Calculated properties

Formula & Symmetry & System & Method & Computed bandgap energy [eV] & experiment \\
\hline
HfZrBeGe₃Se & P4/nmm & - & DFT-r2SCAN & 0.00 & - \\
Sn₂Nb₂O₇ & C2/c & - & DFT-HSE06 & 1.77 & Sn2Nb2O7 (Fd-3m): band gap = 2.3 eV (powder, diffuse reflectance absorption edge) \\
Pb₂UO₅ & Pbcn & - & HSE06+D3 & 3.10 & - \\
Be₂₄C₉N₄ & I4/m & start: r²SCAN & GW (G₀W₀@r2SCAN) & 2.89 & - \\
La₆NiW₂O₁₃Cl₅ & P1̄ & - & DFT-HSE06 & 1.84 & - \\
CaMg2N2 & P-3m1 & - & DFT-HSE06 & 3.27 & band gap = 3.2 eV (trigonal P-3m1, powder, 300 K, diffuse reflectance) \\
LaInN₂ & Pna2₁ & - & QSGW & 2.87 & - \\
RbLi₂Mn₃SbAs₂ & P4/nmm & - & DFT-r2SCAN & 0.85 & - \\
Ca2SiS4 & Pnma & - & r2SCAN+rVV10 & 3.50 & - \\
LiCaCuSnS4 & I-4 & - & r2SCAN+rVV10 & 1.53 & - \\
CdZn₄Be₃Se₈ & Cmm2 & - & DFT-r2SCAN & 2.40 & - \\
BeCN2 & I-42d & - & DFT-HSE06 & 5.80 & - \\
GaRhTeO₆ & P4₂nm & - & DFT-HSE06 & 2.51 & - \\
PdPtTl₂ & Cmcm & - & DFT-r2SCAN & 0.00 & - \\
Mg₆TiO₈ & P4₃32 & - & DFT-HSE06 & 5.26 & - \\
RbInO₂ & R3̄m & - & DFT-HSE06 & 3.61 & - \\